DFT results

formula  symmetry  theory  formation energy from the elements [eV per atom]  experiment
CsCl-type TmAu  Pm-3m  revPBE  -0.89  -
zinc-blende GaAs  -  PET-MAD (a learned potential that was trained on r²SCAN), at its own relaxed structure and not DFT's  -0.44  formation enthalpy -17 kcal/mol (298 K)
CuHg(SeO3)2  P21/c  r²SCAN, corrected for spin-orbit coupling  -0.74  -
spinel HgCr2Se4  -  AM05  -0.38  -
xenotime-type ScPO4  -  rev-vdW-DF2  -3.05  -
CsTa3O6(SeO3)2  P-3m1, trigonal  revPBE+D3  -2.05  -
Li2In2SiS6  Cc, monoclinic  vdW-DF3-opt2  -0.92  -
Na2ZnSn2S6  Fdd2, orthorhombic  HSE06, corrected for spin-orbit coupling  -0.81  -
cubic perovskite TlMnCl3  -  LDA  -1.06  -
AgCd2GaS4  Pmn21, orthorhombic  B3LYP  -0.75  -
Sr2Si5N8  Pmn21, orthorhombic  r²SCAN+D4  -1.45  -
Re3B  Cmcm, orthorhombic  r²SCANh  -0.25  -
tetragonal TlS  I4/mcm, tetragonal  r²SCAN, corrected for spin-orbit coupling  -0.28  formation enthalpy -52.72 kJ/mol (298 K)
B2 RuGa  -  r²SCAN+D4  -0.35  formation enthalpy -70.8 kJ/mol (give or take 0.024, by direct synthesis calorimetry)
w-InN  -  HSE06  0.07  formation enthalpy -4.2 kcal/mol (298 K)
C15 YbAl2  -  revPBE  -0.40  -
inverse spinel CoGa2O4  Imma, orthorhombic  BEEF-vdW  -1.50  -
Fe2GeO4  Fd-3m, cubic  revPBE  -1.11  -
Li(H2SeO3)(HSeO3)  Pc, monoclinic  r²SCAN+D3  -1.13  formation enthalpy -1371.7 kJ/mol (single crystal, 298.15 K, solution calorimetry)
half-Heusler ZrNiSn  F-43m  BLYP  -0.64  -
CrP4  C2/c, monoclinic  r²SCAN+D4  -0.36  -
Cu3Au-type PdAu3  -  PBE+D3  -0.08  PdAu3 (alloy, Fm-3m): formation enthalpy -32 kJ/mol (298 K, direct reaction calorimetry)
cubic perovskite BaIrO3  -  PBE+D3  -1.54  -
ZrI3  Pmmn, orthorhombic  PBE  -0.98  ZrI3 (phase not stated): formation enthalpy -397.48 kJ/mol (298 K)